Computed values

Within r²SCAN, ZrTiN2 [#123] is found to have a density of states N(E) averaged over approximately EF ± 0.4 eV of 0.410 states/eV per atom.
Within PBE, B4Ge [Cm] is found to have a density of states N(E) averaged over approximately EF ± 0.4 eV of 0.100 states/eV per atom.
Te replacing P (Te_P) in TaP [#187] (under -1.2% of biaxial strain in the (0001) plane, 25% Te) was studied in PBEsol, where its density of states N(E) averaged over approximately EF ± 0.4 eV equals 0.339 states/eV per atom.
Within PBEsol, a neutral O-site vacancy (V_O) (next to 1 Nb and 1 Ti) in Sr2TiNbO6 [#123] (30-atom cell) is found to have a density of states N(E) averaged over approximately EF ± 0.4 eV of 0.305 states/eV per atom.
A neutral N interstitial in NiB [Cmcm] (24-atom cell) was studied in PBEsol, where its density of states N(E) averaged over approximately EF ± 0.4 eV equals 0.351 states/eV per atom.
Se substituting for N (next to 4 Hf and 2 Nb) in Hf3NbN4 [Pm-3m] (25% Se) was studied in LAK, where its density of states N(E) averaged over approximately EF ± 0.4 eV equals 0.421 states/eV per atom.
Within RPBE+D3, O replacing F (O_F) in Cu2NF [#115] (12.5% O) is found to have a density of states N(E) averaged over approximately EF ± 0.4 eV of 0.376 states/eV per atom.
A neutral H interstitial defect (H_i) in Ti2PtAu [#123] (32-atom cell) was studied in LDA, where its density of states N(E) averaged over approximately EF ± 0.4 eV equals 1.063 states/eV per atom.
Within r2SCAN+rVV10, MoTaTe4 [#187] (remark: doubtful: the average over energy may be far from the value at the Fermi level itself, and can even change the other way) is found to have a density of states N(E) averaged over approximately EF ± 0.4 eV of 0.405 states/eV per atom.
Within PBEsol, O replacing N (O_N) in VN [#194] (12.5% O) is found to have a density of states N(E) averaged over approximately EF ± 0.4 eV of 0.362 states/eV per atom.
Within PBEsol, Ti2BSn [#194] is found to have a density of states N(E) averaged over approximately EF ± 0.4 eV of 0.382 states/eV per atom.
Within PBE, Sb replacing Te (Sb_Te) in CoNiTe2 [#164] (5.56% Sb) is found to have a density of states N(E) averaged over approximately EF ± 0.4 eV of 0.802 states/eV per atom.
Within GFN1-xTB (tight binding), B replacing C (B_C) in Si2CGe [#186] (1 in 8) is found to have a density of states N(E) averaged over approximately EF ± 0.4 eV of 0.135 states/eV per atom.
Within rev-vdW-DF2, Ni8GeSi3 [#6] is found to have a density of states N(E) averaged over approximately EF ± 0.4 eV of 0.423 states/eV per atom.
Mg2AlB6 [#191] was studied in r²SCAN, where its density of states N(E) averaged over approximately EF ± 0.4 eV equals 0.143 states/eV per atom.
Sb replacing Se (Sb_Se) in FeSe [#129] (6.25% Sb) was studied in rev-vdW-DF2 (remark: doubtful), where its density of states N(E) averaged over approximately EF ± 0.4 eV equals 0.865 states/eV per atom.
Mg replacing Sc (Mg_Sc) in Sc4Ir7Si6 [#229] (1 in 8) was studied in r²SCAN, where its density of states N(E) averaged over approximately EF ± 0.4 eV equals 0.387 states/eV per atom.
Within PBEsol, ZrTi3Si3Ge [Pm] is found to have a density of states N(E) averaged over approximately EF ± 0.4 eV of 0.392 states/eV per atom.
Within PBE, LaFe4P12 [Im-3] is found to have a density of states N(E) averaged over approximately EF ± 0.4 eV of 0.306 states/eV per atom.
Pb replacing Sn (Pb_Sn) in MnCoSn2 [#225] (12.5% Pb) was studied in PBEsol (remark: not the ground state), where its density of states N(E) averaged over approximately EF ± 0.4 eV equals 1.057 states/eV per atom, its electron spin polarization in an energy window around EF equals -51.39 %, its net spin magnetisation per cell equals 13.07 μ_B and its largest atomic spin magnetic moment equals 2.873 μ_B.
Sc substituting for Ca in CaMg2 [P63/mmc] (1 in 12) was studied in PBEsol, where its density of states N(E) averaged over approximately EF ± 0.4 eV equals 0.713 states/eV per atom.
Within PBEsol, Pb replacing Ta (Pb_Ta) (3-fold site) in TaNbC2 [#174] (16.7% Pb) is found to have a density of states N(E) averaged over approximately EF ± 0.4 eV of 0.417 states/eV per atom.
Sb replacing Cu (Sb_Cu) in a sheet of SnCuO2 (11.1% Sb) was studied in LDA, where its density of states N(E) averaged over approximately EF ± 0.4 eV equals 0.212 states/eV per atom.
A neutral N-site vacancy (V_N) (site 4 of 4) in CrMoN2 [#156] (32-atom cell) was studied in PBEsol, where its density of states N(E) averaged over approximately EF ± 0.4 eV equals 0.542 states/eV per atom.
When unstrained Co (P63/mmc) is measured, the ordered moment is 1.71 μB (powder, for Co). alpha-Co [#194] (under -3% of biaxial strain in the (0001) plane) was studied in revPBE, where its density of states N(E) averaged over approximately EF ± 0.4 eV equals 1.006 states/eV per atom, its electron spin polarization in an energy window around EF equals -53.10 % and its largest atomic spin magnetic moment equals 1.611 μ_B.
Sr4Bi3 [#220] was studied in PBE (remark: doubtful: the average over energy may be far from the value at the Fermi level itself, and can even change the other way), where its density of states N(E) averaged over approximately EF ± 0.4 eV equals 0.556 states/eV per atom.
Within AM05, LaYCo4Au4As4 [#6] is found to have a density of states N(E) averaged over approximately EF ± 0.4 eV of 0.781 states/eV per atom, an electron spin polarization in an energy window around EF of -15.46 % and a largest atomic spin magnetic moment of 0.487 μ_B.
Within PBE+D3, ZnCuSi2O6 [#8] is found to have a density of states N(E) averaged over approximately EF ± 0.4 eV of 0.228 states/eV per atom, an electron spin polarization in an energy window around EF of -73.21 % and a largest atomic spin magnetic moment of 0.486 μ_B.
A neutral Cu interstitial in NbWSe4 [P-6m2] (under -2.4% of biaxial strain in the (0001) plane, 24-atom cell) was studied in r2SCAN+rVV10 (remark: doubtful), where its density of states N(E) averaged over approximately EF ± 0.4 eV equals 0.276 states/eV per atom.
Within PBE, Hf replacing Na (Hf_Na) (site 1 of 3) in KNa4Ba [#187] (4.17% Hf) is found to have a density of states N(E) averaged over approximately EF ± 0.4 eV of 0.763 states/eV per atom.
Zr2Ti3N5 [C2/m] was studied in r2SCAN+rVV10, where its density of states N(E) averaged over approximately EF ± 0.4 eV equals 0.401 states/eV per atom.
A neutral Sn-site vacancy (V_Sn) in SnSi7 [#156] (32-atom cell) was studied in GFN1-xTB (tight binding), where its density of states N(E) averaged over approximately EF ± 0.4 eV equals 0.323 states/eV per atom.